Calculated properties

compound; space group; method; result; expt.
La3FeO6; Cmc21; r2SCAN+U; μ_0M_s 0.37 T; -
orthorhombic Co3Mn; Immm; r2SCAN; "μ_0M_s 2.29 T; spin polarization at the Fermi level -46 %"; Co0.75Mn0.25 (alloy, Fm-3m): saturation moment per atom 0.5 μB (magnetisation)
monoclinic Pt6NiMo; C2/m; r2SCAN; "μ_0M_s 0.15 T; spin polarization at the Fermi level -4 %"; -
La5YN4; C2/m; r2SCAN; "μ_0M_s 0.013 T; spin polarization at the Fermi level 13 %"; -
Cs2UNp2Te6; C2/m; r2SCAN+rVV10; "μ_0M_s 0.24 T; spin polarization at the Fermi level 100 %"; -
tetragonal Zn8Co4Zr; I4/mmm; r2SCAN; "μ_0M_s 0.41 T; spin polarization at the Fermi level -3 %"; -
orthorhombic VCoS2; Pnma; r2SCAN; "μ_0M_s 0.005 T; spin polarization at the Fermi level 90 %"; -
monoclinic URb2Cl4F2; C2/m; r2SCAN+U; μ_0M_s 0.094 T; -
Mn2Si; P63/mmc; r2SCAN; "μ_0M_s 1.86 T; spin polarization at the Fermi level 34 %"; -
monoclinic Sn2Zn4Ba3; C2/m; r2SCAN; "μ_0M_s 0.030 T; spin polarization at the Fermi level 33 %"; -
Cs2UBr2F4; Immm; r2SCAN+U; μ_0M_s 0.087 T; -
hexagonal Co2La2Br; P-6m2; r2SCAN; "μ_0M_s 0.24 T; spin polarization at the Fermi level -43 %"; -
triclinic V4SnLi3O12; P1; r2SCAN+U; μ_0M_s 0.18 T; -
Cs2WBrF6; C2/m; r2SCAN+U; μ_0M_s 0.050 T; -
triclinic RhAg2BaCl8; P-1; r2SCAN+rVV10; "μ_0M_s 0.036 T; spin polarization at the Fermi level -46 %"; -
trigonal PuHgRbCl6; P-31c; r2SCAN+U; μ_0M_s 0.19 T; -
tetragonal Al3Rh4Ni; P4/mmm; r2SCAN; "μ_0M_s 0.20 T; spin polarization at the Fermi level -37 %"; -
tetragonal YCeO2Te; I4mm; r2SCAN; μ_0M_s 0.11 T; -
triclinic C9H16CuN2O7; P-1; r2SCAN+rVV10; μ_0M_s 0.038 T; -
orthorhombic UCuNaS3; Cmcm; r2SCAN; μ_0M_s 0.18 T; -
orthorhombic Ga2CuLa3; Pnma; r2SCAN; "μ_0M_s 0.013 T; spin polarization at the Fermi level 37 %"; -
orthorhombic Zn2BaF7; Cmmm; r2SCAN; "μ_0M_s 0.089 T; spin polarization at the Fermi level -100 %"; -
tetragonal PtPd2Ni; P4/mmm; r2SCAN; "μ_0M_s 0.39 T; spin polarization at the Fermi level -58 %"; -
cubic SnYBa2O6; Fm-3m; r2SCAN; "μ_0M_s 0.075 T; spin polarization at the Fermi level -99 %"; -